Task: estimate the r2SCAN+U result for orthorhombic CoNaRb2F6 in Immm, No. 71.
Answer: net moment 0.00 μB/atom

Task: estimate the r²SCAN result for monoclinic Cr2V2C3 in C2/m, No. 12.
Answer: net moment 0.00 μB/atom

Q: What does r²SCAN give for monoclinic FeKS2 in C2/c, No. 15?
A: The net moment is 0.00 μB/atom.

Q: What does r2SCAN+U give for GdCrO4 in I4122?
A: The net moment is 1.33 μB/atom.
Experiment gives GdCrO4 (I41/amd) a saturation moment per atom of 1.312 μB (powder, 4 K, SQUID magnetometry at 9 T).

Q: What does r2SCAN+U give for tetragonal MoFeSr3O7 in I4mm, No. 107?
A: The net moment is 0.00 μB/atom.

Task: estimate the r²SCAN result for triclinic OsSr3O6 in P-1, No. 2.
Answer: net moment 0.00 μB/atom
As measured, OsSr3O6 (cubic B-site-ordered double perovskite, Fm-3m) has a saturation moment per atom of 0.077 μB (film, 1.9 K, SQUID-VSM magnetometry).

Q: What does r²SCAN give for La5Cu5O13 in P4/m?
A: The net moment is 0.00 μB/atom.

Q: What does r2SCAN+rVV10 give for tetragonal AmOBr in P4/nmm, No. 129?
A: The net moment is 2.00 μB/atom.

Q: What does r²SCAN give for Cd2Os2O7 in Fd-3m?
A: The net moment is 0.00 μB/atom.

Task: estimate the r2SCAN+U result for monoclinic ZnFeO5P in Cc, No. 9.
Answer: net moment 0.00 μB/atom

Q: What does r2SCAN+U give for orthorhombic Ti2CaO4 in Cmcm, No. 63?
A: The net moment is 0.00 μB/atom.

Task: estimate the r2SCAN+U result for Cs2CoSiO4 in Cmc21.
Answer: net moment 0.00 μB/atom